When Cd2SiGeAs4 in I-4 is calculated with WC, the volume is 24.8 Å³ per atom.
When orthorhombic Mo6Ta in Fmmm (ε_[010] = +3%, uniaxial) is calculated with DFT-PBE, the volume is 16.3 Å³ per atom.
We ran DFT-PBE on TaNbC2 in P-6m2 and found that its volume is 13.2 Å³ per atom.
Measurements on KF (Fm-3m) find a volume of 19.11 Å³/atom (diffraction). We ran optB86b-vdW on KF in Fm-3m and found that its volume is 18.9 Å³ per atom.
When orthorhombic ZnCd2S2Se in Imm2 (-2.4% (010) biaxial strain) is calculated with DFT-PBE, the volume is 24.5 Å³ per atom.
When hexagonal AlSc2P3 in P-6m2 (under 5 GPa) is calculated with PET-OMAD-S (machine-learned potential), the volume is 17.0 Å³ per atom.
We ran DFT-PBEsol on hexagonal Mn2SrBaO6 in P6_3/mmc (+1% (0001) biaxial strain) (remark: not the ground state) and found that its volume is 12.3 Å³ per atom.
When tetragonal Mo2Ti in I4/mmm is calculated with DFT-PBE, the volume is 15.9 Å³ per atom.
We ran DFT-PBEsol on orthorhombic CSn2 in Imma and found that its volume is 20.3 Å³ per atom.
We ran DFT (LDA) on cubic BiLi3 in Fm-3m and found that its volume is 17.6 Å³ per atom.
When trigonal AlGa5N6 in P3m1 is calculated with DFT-PBEsol, the volume is 11.2 Å³ per atom.
When monoclinic TiW2Si3 in Cm is calculated with DFT-r2SCAN, the volume is 14.5 Å³ per atom.
In experiments on Sr3PbO (Pm-3m), the volume is 27.32 Å³/atom (diffraction). When antiperovskite Sr3PbO in Pm-3m is calculated with revTPSS, the volume is 27.7 Å³ per atom.
When orthorhombic NbTiZr2C2Si2 in Pmm2 (+0.8% (010) biaxial strain) is calculated with DFT-PBEsol, the volume is 15.2 Å³ per atom.
We ran DFT-PBEsol on RbNaF2 in R-3m and found that its volume is 16.9 Å³ per atom.
We ran PET-OMat-S (machine-learned potential) on Zr2TaNbN4 in P-6m2 (+0.75% biaxial strain in the (11-20) plane) and found that its volume is 11.5 Å³ per atom.
Experiment gives Sb (Fm-3m) a volume of 24.49 Å³/atom (diffraction). When cubic Sb in Fm-3m is calculated with DFT-PBE, the volume is 27.3 Å³ per atom.
When orthorhombic SnSiO4 in Cmmm is calculated with AM05, the volume is 10.1 Å³ per atom.
When InGaN2 in P3m1 (at 6 GPa) is calculated with DFT-PBE, the volume is 13.4 Å³ per atom.
We ran SevenNet-l3i5 (machine-learned potential) on trigonal Al6PAs3Sb2 in P3m1 (+1.6% (10-10) biaxial strain) and found that its volume is 25.6 Å³ per atom.
We ran DFT-PBE on Ga3As2Bi in I-4m2 and found that its volume is 26.8 Å³ per atom.
We ran DFT-PBEsol on trigonal ZnMgTe2 in P3m1 (+4.5% (11-20) biaxial strain) and found that its volume is 32.3 Å³ per atom.
As measured, Sn (I41/amd) has a volume of 27.05 Å³/atom (diffraction). When tetragonal Sn in P4/nmm is calculated with DFT-PBEsol (remark: doubtful: this method may have relaxed the cell to another structure than the given one), the volume is 26.2 Å³ per atom.
When trigonal InRh3Fe2 in P-3m1 (-0.5% (11-20) biaxial strain) is calculated with DFT-PBEsol, the volume is 14.0 Å³ per atom.